Computed values

Compound & Symmetry & experimental value & Method & Heat of formation [eV per atom] \\
\hline
CoMn2O4 & I41/amd & - & r²SCAN+U & -1.8 \\
KTaN2 & R-3m & - & r2SCAN & -1.0 \\
Mg8Hg4Ti8O11 & R-3m, #166 & - & r2SCAN & -2.1 \\
KGeNbO5 & P-1 & - & r2SCAN & -2.4 \\
Ag3AuSe2 & I4_132, #214 & formation enthalpy = -77 kJ/mol (at 298 K, by galvanic cell measurements) & r²SCAN+rVV10 & -0.1 \\
PbSnO4 & Cmmm, #65 & - & r2SCAN & -1.4 \\
Co32Si15B & Cm, #8 & - & r2SCAN & -0.3 \\
TaRe2C2 & P6_3/mmc, #194 & - & r2SCAN & -0.2 \\